PET-MAD-S 1.6 (machine-learned potential) run on CuInS2 in P3m1 finished: mean atomic volume = 19.2 Å^3/atom [experimental value: CuInS2 (I-42d): volume = 21.22 Å³/atom (diffraction)]
DFT (LDA) run on MgCu4Al in F-43m finished: density of states N(E) averaged over approximately EF ± 0.2 eV = 0.460 states/eV per atom
DFT (PBEsol) run on Rh2O3(II)-type In2O3, under uniaxial strain of +0.75% in the [010] direction finished: E_strain = 0.431 meV atom⁻¹, uniaxial stress (tension positive) = 1.499 GPa
DFT (LDA) run on Sr2NBr in R-3m finished: calculated E_gap = 1.73 eV
r2SCAN+SOC run on KNaBa2Br6 in R3, (0001) biaxial strain, ε = -0.75% finished: E_strain = 0.296 meV atom⁻¹, ⟨σ∥⟩ (tension positive) = -0.159 GPa
DFT (PBEsol) run on Y5InN6 in P2/m finished: ΔEf = -1.50 eV/atom
PET-OMat-S (machine-learned potential) run on TiTa2Mo5 in I4/mmm finished: bulk modulus B0 = 215 GPa
DFT (PBEsol) run on LaYCuZn in P4mm, using the LaYAuZn cell parameters finished: (ρλ)_ab = 12.22 10⁻¹⁶ Ω m², ρλ along the c-axis = 15.70 10⁻¹⁶ Ω m²
HSEsol run on TiVGe in I4/mmm, under uniaxial strain of -0.5% in the [100] direction finished: density of states N(E) averaged over approximately EF ± 0.2 eV = 0.397 states/eV per atom, E_strain = 0.023 meV atom⁻¹, uniaxial stress (tension positive) = 0.083 GPa
hybrid DFT (HSE06) run on Zr4Pd4Li3Ag in Imm2 finished: ΔEf = -0.43 eV/atom
hybrid DFT (HSE06) run on KCd2InSe4 in I-42m, biaxially strained by +3% in the (001) plane, cell otherwise fixed (remark: doubtful: it relaxed to a cell whose proportions differ from the given one's by over 8%) finished: frequency of the lowest Γ-point optical mode (negative values denote imaginary frequencies) = 48.01 cm-1
mTASK run on InGa4N5 in R3m finished: calculated minimum direct energy gap = 1.390 eV [experimental value: InGa4N5 (alloy, P63mc): band gap = 2.66 eV (film, 45 nm, band-edge photoluminescence peak)]
vdW-DF3-opt2 run on Cd2YPO6 in R-3 finished: CBM effective mass = 0.34 m_e
PET-OMat-S (machine-learned potential) run on LuIr in P6_3/mmc finished: bulk modulus B0 = 119 GPa
DFT (r2SCAN) run on Cs3AgO in P6_3/mmc finished: mean atomic volume = 40.6 Å^3/atom
hybrid DFT (HSE06) run on Al5P4Sb in R3m (remark: doubtful: it includes the strain energy of another functional's geometry) finished: ΔEf = -0.58 eV/atom
DFT (PBEsol) run on Fr2Se3 in Cmc2_1 (remark: doubtful) finished: orientationally averaged electronic relative permittivity εr,∞ = 6.170, long-wavelength index of refraction (isotropic average) = 2.484
MACE-MPA-0+D3(BJ) (machine-learned potential) run on ScAl3Ga2N6 in P3m1 finished: elastic stiffness constant C44 = 49.79 GPa, Poisson's ratio (Hill) = 0.308, aggregate compressional wave velocity VP = 8.018 km/s, shear sound speed (polycrystalline) = 4.225 km/s, ΘD (elastic) = 625.5 K
SevenNet-l3i5 (machine-learned potential) run on TiNb5 in Cmmm, 7.5 GPa finished: mean atomic volume = 17.3 Å^3/atom
DFT (r2SCAN) run on Mg2LaAg in F-43m (remark: without LO-TO splitting) finished: ω_max(Γ) = 219 cm-1
DFT (PBEsol) run on In5AlP6 in R3 finished: shear sound speed (polycrystalline) = 2.742 km/s, ΘD (elastic) = 313.9 K
MACE-MPA-0 (machine-learned potential) run on ScNb2Mn3 in P4/mmm finished: mean atomic volume = 15.0 Å^3/atom
hybrid DFT (HSE06) run on C7Ge4Si in P3m1 finished: calculated E_gap = 0.00 eV
DFT (r2SCAN) run on InGa3P2As2 in Pm finished: calculated E_gap = 0.77 eV
rVV10 run on SnVS3Se in P3m1 finished: ΔEf = -0.57 eV/atom
MACE-MPA-0 (machine-learned potential) run on LaGaZn in C2/m finished: frequency of the lowest Γ-point optical mode (negative values denote imaginary frequencies) = 51.48 cm-1
hybrid DFT (HSE06) run on LaAgMo2O8 in I-4, 15 GPa finished: calculated minimum direct energy gap = 3.361 eV
DFT (r2SCAN) run on Na3Li3TePo2 in Imm2, under uniaxial strain of +2.25% in the [001] direction finished: frequency of the lowest Γ-point optical mode (negative values denote imaginary frequencies) = 43.25 cm-1, orientationally averaged electronic relative permittivity εr,∞ = 4.605, long-wavelength index of refraction (isotropic average) = 2.146
DFT (PBEsol) run on Ta2ZrSi3C6 in P3m1 finished: ΔEf = 0.03 eV/atom
vdW-DF3-opt2 run on wurtzite BP in P63mc, -0.8% uniaxial strain along [0001] finished: calculated E_gap = 1.00 eV [experimental value: unstrained BP (zinc blende, F-43m): band gap = 2.0 eV]
SevenNet-l3i5+D3(BJ) (machine-learned potential) run on AlSeI in C2/m (remark: without LO-TO splitting) finished: ω_max(Γ) = 416 cm-1
TASK run on Al4N2PAs in Pmm2 finished: density of states N(E) averaged over approximately EF ± 0.4 eV = 0.070 states/eV per atom